Ga3NPAs (P3m1), Te substituting for P, 1 in 4 by LDA -> unit-cell parameter a 3.715 Å, c-axis lattice parameter 9.152 Å, average distance from the dopant site to its 4 nearest neighbors 2.585 Å, per-atom volume change ΔV/V0 4.543 %
Pb5SeTe4 (C2/m), (100) surface, 13.2 Å film by GGA-PBE -> VBM depth below vacuum 4.80 eV
bismuth telluride (Bi2Te3) (R-3m, no. 166) by HSEsol -> calculated energy band gap 0.50 eV [observed: band gap 0.13 eV (trigonal)]
Hf3Zr2N5 (R-3m), Cl substituting for N (site 1 of 3), 6.67% Cl by GGA-PBEsol -> unit-cell parameter a 3.224 Å, c-axis lattice parameter 39.66 Å, average distance from the dopant site to its 6 nearest neighbors 2.533 Å, per-atom volume change ΔV/V0 3.297 %
InGaN2 (P3m1, no. 156) by HSE06@PBE -> calculated minimum direct band gap 1.357 eV [observed: In0.5Ga0.5N (alloy, wurtzite, P63mc): band gap 1.75 eV (film, 295 K, optical absorption)]
Ag2InSn (P4/mmm, no. 123) by PET-OMAD-S (machine-learned potential) -> enthalpy of formation 0.02 eV/atom
Al3Sb2P(110) slab (Cmc21, no. 36), 12.5 Å slab by SCAN -> calculated energy band gap 1.47 eV
Hf2TaNbV8 (R3m, no. 160) by GGA-PBE -> density 9.122 g cm⁻³, mean nearest-neighbor separation 2.669 Å, unit-cell parameter a 5.086 Å, c-axis lattice parameter 25.31 Å, mean Ta–neighbor distance (16 nearest neighbors) 2.997 Å, mean Nb–neighbor distance (16 nearest neighbors) 2.998 Å
chalcopyrite copper indium telluride(110) slab, 8.9 Å slab by PET-OMat-S (machine-learned potential) -> surface energy σ 0.29 J m⁻²
Zr4Se4TeS3, sheet by HSEsol (remark: doubtful) -> electron affinity 5.11 eV
fluorite-type LaH2 (Fm-3m) by GGA-PBEsol -> V/N 14.6 A^3/atom [observed: volume 15.00 Å³/atom (diffraction)]
WMoS2Se2 (Pm, no. 6) by LDA (remark: doubtful: it includes the strain energy of another functional's geometry) -> enthalpy of formation -0.85 eV/atom
Na9Sb2P (Immm) by r²SCAN -> electron band mass 0.12 m_e
Ge5Si2C5 (Pm, no. 6) by GFN1-xTB (tight binding) -> near-Fermi-level density of states (DOS, window half-width ≈ 0.4 eV) 0.020 states/eV per atom
MgZnO2 (R-3m) by PBE+D3(BJ) -> enthalpy of formation -2.20 eV/atom
InAlNSb(11-20) slab (R3m, no. 160), 3.9 Å slab by GGA-PBE -> mean nearest-neighbor separation 2.087 Å, film thickness (nucleus to nucleus) 3.212 Å, shortest interatomic distance d_min 1.804 Å
ZrTaS2Se2 (Pm, no. 6), free-standing 2D crystal, number of layers: 2 by r2SCAN+D3(BJ) (remark: doubtful) -> E_vac − EF 5.19 eV
Pd5Cu2 (C2/m, no. 12) by MEAM (force field) (remark: without LO-TO splitting) -> highest phonon wavenumber at q = 0 (without LO–TO splitting) 210 cm⁻¹
AuSn2(001) slab (I4/mmm, no. 139), 19.4 Å slab by LDA -> surface energy σ 0.40 J m⁻²
chalcopyrite AgInS2 (I-42d), (110) surface, 4.2 Å film by GGA-PBE -> VBM depth below vacuum 6.09 eV
chromium(III) chloride (CrCl3), free-standing 2D crystal by GGA-PBEsol -> VBM depth below vacuum 6.47 eV
CuSn3O4, free-standing 2D crystal by GGA-PBEsol -> near-Fermi-level density of states (DOS, window half-width ≈ 0.4 eV) 0.249 states/eV per atom
MoReS4 (Pm, no. 6) by r2SCAN+SOC (remark: doubtful: it includes the strain energy of another functional's geometry) -> enthalpy of formation -0.66 eV/atom
B2 NiAl (Pm-3m), (110) surface, 6.1 Å film by GGA-PBE -> E_vac − EF 4.56 eV [observed: work function 4.8 eV (single crystal, (110) face)]